* La2Ni2O5 in #15: Boltzmann equation in r2SCAN+U (remark: without scattering by spins) κ_lat anisotropy (most conductive over least conductive direction) at T = 300 K calculated with r2SCAN+U 1.39, r2SCAN+U phonon thermal conductivity at 300 K in the direction of poorest heat conduction 2.44 W/mK, directionally averaged κ_L at 300 K (BTE, r2SCAN+U) 2.94 W/mK
* Ba2CaCuV2F14 in C2/c: Boltzmann equation in r2SCAN+U (remark: without scattering by spins) κ_lat anisotropy (most conductive over least conductive direction) at T = 300 K calculated with r2SCAN+U 1.26, r2SCAN+U phonon thermal conductivity at 300 K in the direction of poorest heat conduction 1.04 W/mK, directionally averaged κ_L at 300 K (BTE, r2SCAN+U) 1.18 W/mK
* ZrVO4 in P2/c: Boltzmann equation in r2SCAN+U (remark: without scattering by spins) κ_lat anisotropy (most conductive over least conductive direction) at T = 300 K calculated with r2SCAN+U 1.74, r2SCAN+U phonon thermal conductivity at 300 K in the direction of poorest heat conduction 6.12 W/mK, directionally averaged κ_L at 300 K (BTE, r2SCAN+U) 8.71 W/mK
* Ba3Fe2TiO8 in Ama2: Boltzmann equation in r2SCAN+U (remark: without scattering by spins) κ_lat anisotropy (most conductive over least conductive direction) at T = 300 K calculated with r2SCAN+U 1.32, r2SCAN+U phonon thermal conductivity at 300 K in the direction of poorest heat conduction 2.24 W/mK, directionally averaged κ_L at 300 K (BTE, r2SCAN+U) 2.65 W/mK
* CaCoF6 in #148: Boltzmann equation in r2SCAN+U (remark: without scattering by spins) κ_lat anisotropy (most conductive over least conductive direction) at T = 300 K calculated with r2SCAN+U 1.44, r2SCAN+U phonon thermal conductivity at 300 K in the direction of poorest heat conduction 1.54 W/mK, directionally averaged κ_L at 300 K (BTE, r2SCAN+U) 1.76 W/mK
* LaCrPO6 in #9: Boltzmann equation in r2SCAN+U (remark: without scattering by spins) κ_lat anisotropy (most conductive over least conductive direction) at T = 300 K calculated with r2SCAN+U 1.62, r2SCAN+U phonon thermal conductivity at 300 K in the direction of poorest heat conduction 2.91 W/mK, directionally averaged κ_L at 300 K (BTE, r2SCAN+U) 3.94 W/mK
* Mn(IO3)2 in P21: Boltzmann equation in r2SCAN+U (remark: without scattering by spins) κ_lat anisotropy (most conductive over least conductive direction) at T = 300 K calculated with r2SCAN+U 1.91, r2SCAN+U phonon thermal conductivity at 300 K in the direction of poorest heat conduction 1.18 W/mK, directionally averaged κ_L at 300 K (BTE, r2SCAN+U) 1.84 W/mK
* pseudobrookite cobalt dititanate: Boltzmann equation in r2SCAN+U (remark: without scattering by spins) κ_lat anisotropy (most conductive over least conductive direction) at T = 300 K calculated with r2SCAN+U 1.12, r2SCAN+U phonon thermal conductivity at 300 K in the direction of poorest heat conduction 8.32 W/mK, directionally averaged κ_L at 300 K (BTE, r2SCAN+U) 8.71 W/mK [expt.: thermal conductivity = 3.045 W/(m K) (polycrystal, 295 K, transient plane source)]
* Li2BaMnV2O8 in #147: Boltzmann equation in r2SCAN+U (remark: without scattering by spins) κ_lat anisotropy (most conductive over least conductive direction) at T = 300 K calculated with r2SCAN+U 1.15, r2SCAN+U phonon thermal conductivity at 300 K in the direction of poorest heat conduction 2.81 W/mK, directionally averaged κ_L at 300 K (BTE, r2SCAN+U) 3.10 W/mK
* InMoO4 in #65: Boltzmann equation in r2SCAN+U (remark: without scattering by spins) κ_lat anisotropy (most conductive over least conductive direction) at T = 300 K calculated with r2SCAN+U 2.87, r2SCAN+U phonon thermal conductivity at 300 K in the direction of poorest heat conduction 9.74 W/mK, directionally averaged κ_L at 300 K (BTE, r2SCAN+U) 17.31 W/mK
* CuZn2V2O8 in #2: Boltzmann equation in r2SCAN+U (remark: without scattering by spins) κ_lat anisotropy (most conductive over least conductive direction) at T = 300 K calculated with r2SCAN+U 1.94, r2SCAN+U phonon thermal conductivity at 300 K in the direction of poorest heat conduction 3.88 W/mK, directionally averaged κ_L at 300 K (BTE, r2SCAN+U) 5.78 W/mK
* calcium copper selenite (CaCu(SeO3)2) in #15: Boltzmann equation in r2SCAN+U (remark: without scattering by spins) κ_lat anisotropy (most conductive over least conductive direction) at T = 300 K calculated with r2SCAN+U 2.11, r2SCAN+U phonon thermal conductivity at 300 K in the direction of poorest heat conduction 2.21 W/mK, directionally averaged κ_L at 300 K (BTE, r2SCAN+U) 3.45 W/mK
* CrVO3 in #161: Boltzmann equation in r2SCAN+U (remark: without scattering by spins) κ_lat anisotropy (most conductive over least conductive direction) at T = 300 K calculated with r2SCAN+U 1.1, r2SCAN+U phonon thermal conductivity at 300 K in the direction of poorest heat conduction 28.04 W/mK, directionally averaged κ_L at 300 K (BTE, r2SCAN+U) 28.97 W/mK
* CuWO3F2 in P21/m: Boltzmann equation in r2SCAN+U (remark: without scattering by spins) κ_lat anisotropy (most conductive over least conductive direction) at T = 300 K calculated with r2SCAN+U 1.99, r2SCAN+U phonon thermal conductivity at 300 K in the direction of poorest heat conduction 2.23 W/mK, directionally averaged κ_L at 300 K (BTE, r2SCAN+U) 3.14 W/mK
* SrCu(SeO3)2 in C2/c: Boltzmann equation in r2SCAN+U (remark: without scattering by spins) κ_lat anisotropy (most conductive over least conductive direction) at T = 300 K calculated with r2SCAN+U 2.15, r2SCAN+U phonon thermal conductivity at 300 K in the direction of poorest heat conduction 1.66 W/mK, directionally averaged κ_L at 300 K (BTE, r2SCAN+U) 2.78 W/mK
* CaMnF6 in #148: Boltzmann equation in r2SCAN+U (remark: without scattering by spins) κ_lat anisotropy (most conductive over least conductive direction) at T = 300 K calculated with r2SCAN+U 1.44, r2SCAN+U phonon thermal conductivity at 300 K in the direction of poorest heat conduction 1.51 W/mK, directionally averaged κ_L at 300 K (BTE, r2SCAN+U) 1.74 W/mK